With PET-OMAD-S (machine-learned potential), we obtain for hexagonal ordered Ge$_{0.75}$Si$_{0.25}$ (space group P$\bar{6}$m2) an atomic volume of 22 Å³/atom.

With DFT (LDA), we obtain for a sheet of CdCl2 (+1% uniaxial strain in its plane, at right angles to a shortest lattice vector) (remark: without LO-TO splitting) a highest-frequency Γ mode without LO–TO splitting of 240 cm-1.

Calculations on TiOsTe (space group F-43m) with DFT-r2SCAN yield an incompressibility of 172 GPa.

Calculations on AgY2Zn8In (space group Pmmm) with PET-MAD-S 1.6 (machine-learned potential) yield a softest optical mode frequency at q = 0 (negative if unstable) of 55.20 cm-1.

Calculations on 4H-SiC (space group P6$_3$mc) (initially P63mc, polymorph 2) with PET-MAD-S 1.6 (machine-learned potential) yield an atomic volume of 10 Å³/atom. Experiment gives SiC (24-layer polytype, R3m) a volume of 10.37 Å³/atom (diffraction).

With DFT (LDA), we obtain for trigonal ordered CuS$_{0.5}$Se$_{0.5}$ (space group P3m1) (-0.75% axial strain in the [0001] direction) a density of states N(E) averaged over approximately E$_F$ ± 0.4 eV of 0.354 states/eV per atom.

With SevenNet-l3i5+D3(BJ) (machine-learned potential), we obtain for HgMgSeTe (space group R3m) an incompressibility of 42 GPa.

Calculations on rhombohedral C$_3$Si$_2$ (space group R3m) ((11$\bar{2}$0) plane strained biaxially by -3%, remaining dimensions unchanged) with DFT-PBEsol yield a calculated E$_g$ of 0.0 eV.

With rev-vdW-DF2, we obtain for tetragonal Tl$_2$SbBi (space group P$\bar{4}$m2) (at the lattice parameters of In$_2$SbBi) a density of states N(E) averaged over approximately E$_F$ ± 0.2 eV of 0.187 states/eV per atom and an average v$_F$ of 5.850 10⁵ m/s.

Calculations on rhombohedral YInN$_2$ (space group R$\bar{3}$m) with WC yield an electron effective mass of 0.18 m_e.

With DFT-PBEsol, we obtain for orthorhombic LiMg$_{14}$Sn (space group Amm2) a density of states N(E) averaged over approximately E$_F$ ± 0.4 eV of 0.395 states/eV per atom.

With DFT-PBEsol, we obtain for rhombohedral YZnPO (space group R$\bar{3}$m) (+0.8% equibiaxial strain in (10$\bar{1}$0)) a total energy per atom referenced to zero strain of 1.259 meV/atom and a ⟨σ$_∥$⟩ (tension positive) of 1.634 GPa.

Calculations on a 2D sheet of ordered Sn$_{0.5}$Ge$_{0.5}$Se$_2$ (strained -1.2% along both in-plane axes) with SCAN yield an ionisation energy of 5.8 eV.

Calculations on GeSi3 (space group P3m1) with DFT-PBEsol yield a softest optical mode frequency at q = 0 (negative if unstable) of 82.85 cm-1.

With GW (G₀W₀@PBE), we obtain for perovskite-type RbNbO$_3$ (space group Amm2) a calculated minimum vertical band gap of 4.364 eV.

Calculations on alpha-ZrSi (space group Pnma) (-3% biaxial strain in the (001) plane) with DFT-r2SCAN yield a density of states N(E) averaged over approximately E$_F$ ± 0.2 eV of 0.273 states/eV per atom, a total energy per atom referenced to zero strain of 34.46 meV/atom and a ⟨σ$_∥$⟩ (tension positive) of -11.02 GPa.